Calculated properties

When wurtzite Si₀.₅Ge₀.₅ (space group P6₃mc) (at 3 GPa) is calculated with GGA-PBEsol, the volume is 20.5 Å³ per atom.

We ran HSE06 hybrid DFT on ordered Zr₂Sn₀.₂₅Ge₀.₇₅ (space group I4mm) and found that its volume is 20.7 Å³ per atom.

When CdI2-type silicon disulfide is calculated with rev-vdW-DF2, the volume is 18.2 Å³ per atom. When SiS2 (I-42d) is measured, the volume is 21.34 Å³/atom (diffraction).

We ran PET-MAD-S 1.6 (machine-learned potential) on Au3 Hg1 Mg2 Y2 (space group I4mm) and found that its volume is 21.1 Å³ per atom.

When Cd3 Mg2 S4 Te1 (space group R3m) is calculated with HSE06 hybrid DFT, the volume is 26.4 Å³ per atom.

We ran HSE06 hybrid DFT on Li6 Lu1 P4 Y1 (space group C2/m) and found that its volume is 15.7 Å³ per atom.

When Ge1 Mg1 S4 Zn1 (space group I4̄) (+1.2% [110] uniaxial strain) is calculated with r2SCAN meta-GGA, the volume is 21.9 Å³ per atom.

When Si5 Sn1 (space group Imm2) is calculated with GGA-PBEsol, the volume is 22.0 Å³ per atom.